{"formula": "gadolinium oxyselenide(11-20)", "sg": "No. 164", "case": "3.9-Å-thick slab", "xc": "DFT (PBEsol)", "largest single-site spin moment (m_max) [μ_B]": 6.772}
{"formula": "TiZr3O8", "sg": "No. 42", "case": "O-site N (N_O) (3-fold site), substitution level 1/16", "xc": "DFT (r2SCAN)", "remark": "doubtful", "largest single-site spin moment (m_max) [μ_B]": 0.567}
{"formula": "CoLiCs2F6", "sg": "No. 166", "xc": "DFT (r2SCAN)", "largest single-site spin moment (m_max) [μ_B]": 3.116}
{"formula": "GeCrTe3", "sg": "No. 148", "case": "sheet, 2L", "xc": "PBE+rVV10L+U", "largest single-site spin moment (m_max) [μ_B]": 3.593}
{"formula": "InScN2", "sg": "No. 166", "case": "neutral In-site vacancy (V_In), 28 atoms per supercell", "xc": "mBJ", "largest single-site spin moment (m_max) [μ_B]": 0.382}
{"formula": "V2CB", "case": "(110) film, ~8 Å slab cut parallel to {100} of the cubic parent structure, with Cr occupying the outermost V sites", "xc": "DFT (PBE)", "remark": "doubtful", "largest single-site spin moment (m_max) [μ_B]": 0.216}
{"formula": "AlGa3O6", "sg": "No. 146", "case": "Al-site Pb (Pb_Al), substitution level 1/4", "xc": "DFT (PBEsol)", "largest single-site spin moment (m_max) [μ_B]": 0.207}
{"formula": "gamma-dinickel orthosilicate", "expt.": "Ni2SiO4 (Pnma): ordered moment 2.08 μB (for Ni, 2 K, neutron powder diffraction)", "xc": "PW91", "largest single-site spin moment (m_max) [μ_B]": 1.606}
{"formula": "rutile VO2", "sg": "P42/mnm", "xc": "HSEsol", "largest single-site spin moment (m_max) [μ_B]": 0.828}
{"formula": "CrKAs2S7", "sg": "No. 5", "xc": "DFT (PBE)", "largest single-site spin moment (m_max) [μ_B]": 2.544}
{"formula": "WPCl", "case": "neutral P-on-Cl antisite (P_Cl) in a sheet, 36 atoms per supercell", "xc": "DFT-LDA", "largest single-site spin moment (m_max) [μ_B]": 0.000}
{"formula": "BAl3N4", "sg": "P-43m", "case": "Co substituting for B, 1 in 4", "xc": "DFT-LDA", "largest single-site spin moment (m_max) [μ_B]": 2.483}
{"formula": "manganese selenogallate", "sg": "No. 121", "expt.": "MnGa2Se4 (I-4): ordered moment 4.8 μB (for Mn, neutron powder diffraction at 4.2 and 3 K)", "xc": "DFT (PBE)", "largest single-site spin moment (m_max) [μ_B]": 4.075}
{"formula": "LiRuF6", "sg": "R-3", "xc": "PBE+U", "largest single-site spin moment (m_max) [μ_B]": 2.110}
{"formula": "CeLaCl6", "sg": "No. 174", "xc": "SCAN", "largest single-site spin moment (m_max) [μ_B]": 0.980}
{"formula": "MnBi2Te4", "sg": "R-3m", "expt.": "ordered moment 4.04 μB (for Mn, 10 K, neutron powder diffraction)", "xc": "rSCAN", "largest single-site spin moment (m_max) [μ_B]": 4.333}